DFT (r2SCAN) predicts that Ni2Si2Zr (#139) has a phonon-limited resistivity at 300 K of 12.5 μΩ cm.

DFT (PBEsol) gives Ba4PSn (#123) (remark: doubtful) a phonon-limited resistivity at 300 K of 84.0 μΩ cm.

DFT (PBEsol) gives AlCu2Pt (#10) a phonon-limited resistivity at 300 K of 8.7 μΩ cm.

DFT (r2SCAN) predicts that AlV2 (#63) has a phonon-limited resistivity at 300 K of 65.2 μΩ cm.

DFT (PBEsol) gives YCu3Ga2 (Cmmm) (on the lattice of YCu3Al2) a phonon-limited resistivity at 300 K of 13.1 μΩ cm.

DFT (r2SCAN) gives Hf2InLi (#123) a phonon-limited resistivity at 300 K of 31.4 μΩ cm.

In experiments on unstrained SSc (Fm-3m), the resistivity is 20 μΩ cm (300 K). DFT (PBEsol) predicts that SSc (#187) (keeping the ScSe lattice) (remark: doubtful) has a phonon-limited resistivity at 300 K of 85.0 μΩ cm.

DFT (r2SCAN) gives IrLa2Pd (#38) a phonon-limited resistivity at 300 K of 24.0 μΩ cm.